Simulation summary

compound & symmetry & system & method & remark & magnetic moment [μB per atom] & observed \\
\hline
monoclinic B$_2$FeTi & P2$_1$/c, monoclinic & - & PBEsol & - & 0.29 & - \\
Fe3CoPt2Ni2 & Pmmm & +1.5% uniaxial strain along [100] & optPBE-vdW & - & 1.47 & - \\
rhombohedral Co$_6$Fe$_2$La$_3$Ni & R-3m, rhombohedral & - & PBEsol & - & 0.54 & - \\
L12 Fe$_3$Ga & Pm-3m, cubic & -1% uniaxial strain along [110] & r2SCAN & - & 1.81 & - \\
trigonal Fe$_2$O$_9$RuSr$_3$ & P-3m1, trigonal & +0.5% biaxial strain in the (11-20) plane & r2SCAN & - & 0.76 & - \\
tetragonal CuHf$_5$Mn$_4$ & P4/mmm, tetragonal & +2.4% uniaxial strain along [110] & PBEsol & doubtful & 0.19 & - \\
tetragonal CoNi$_3$Si$_4$Y$_2$ & P-4m2, tetragonal & +1.5% biaxial strain in the (100) plane & r2SCAN & - & 0.08 & - \\
orthorhombic Co$_5$Cu$_3$ & Pmm2, orthorhombic & - & r2SCAN & - & 1.14 & - \\
Fe7Co2 & P-3m1 & +1% biaxial strain in the (0001) plane & optPBE-vdW & - & 2.34 & - \\
Fe2PtNiN & P4/mmm & external pressure of 10 GPa & PBEsol & - & 1.18 & - \\
trigonal GeMn$_2$Rh$_3$ & P-3m1, trigonal & at 9 GPa & r2SCAN & - & 1.51 & - \\
tetragonal BaLaMn$_2$S$_5$ & P4/mmm, tetragonal & - & OFR2 & - & 0.98 & - \\
orthorhombic Al$_6$Co$_4$NiRh & Imm2, orthorhombic & - & HSE12s & - & 0.43 & - \\
tetragonal GaRh$_2$U$_2$ & P4/mbm, tetragonal & - & PBEsol+SOC & doubtful & 0.33 & - \\
monoclinic Au$_3$MgMn & P2$_1$/m, monoclinic & - & r²SCAN+rVV10 & - & 0.86 & - \\
tetragonal CoCu$_2$Mo & P4/mmm, tetragonal & on the lattice of MoCoNi2 & r2SCAN & - & 0.71 & - \\
CrSn2O6 & P42/mnm & -0.8% uniaxial strain along [110] & LDA & - & 0.22 & - \\
hexagonal AlNi$_3$U$_2$ & P6$_3$/mmc, hexagonal & +0.8% uniaxial strain along [11-20] & LDA & - & 0.21 & - \\
monoclinic Co$_2$Ni$_6$Pd & C2/m, monoclinic & - & PBEsol & - & 0.85 & - \\
orthorhombic FeHf$_2$Si & Cmcm, orthorhombic & - & r2SCAN & - & 0.17 & - \\
Mn2GeBr6 & P-31m & P-31m order with 33% unlike pairs & rev-vdW-DF2 & - & 1.11 & - \\
wolframite-type MoNiO$_4$ & - & at 20 GPa & mTASK & - & 0.33 & - \\
Mn6GaGe & P4/mmm & -2% biaxial strain in the (100) plane & HSEsol & - & 0.98 & - \\
rhombohedral Al$_2$BCCo$_6$ & R-3m, rhombohedral & - & PBEsol & - & 0.09 & - \\
monoclinic Br$_5$CrLi$_2$ & Cm, monoclinic & - & vdW-DF-cx & - & 0.00 & - \\
MnNiAl2 & P4/mmm & - & r2SCAN & - & 0.70 & Ni0.5Mn0.5Al (alloy, Pm-3m): saturation moment per atom = 0.385 μB (4 K, vibrating sample magnetometry) \\
BaEu2Cu6Al3 & C2/m & +2.4% biaxial strain in the (010) plane & PBEsol & - & 1.18 & - \\
CdCo2AsP & I4mm & - & PBEsol & - & 0.09 & - \\
hexagonal Fe$_3$Sn & P6$_3$/mmc, hexagonal & on the lattice of Fe3Ga & MS-PBEl & - & 1.59 & Fe3Sn (P63/mmc): net moment = 1.7 μB/atom (at 2 K, by SQUID magnetometry, on a single crystal) \\
NdVO3 & Pm-3m & - & r2SCAN & doubtful & 1.00 & - \\
tetragonal CoGa$_4$Sc$_5$ & P4/mmm, tetragonal & - & HSE06 & - & 0.08 & - \\
monoclinic Co$_3$Fe$_2$Mn$_4$ & C2/m, monoclinic & on the lattice of Fe2Co3Pt4 & HSE06 & - & 3.04 & - \\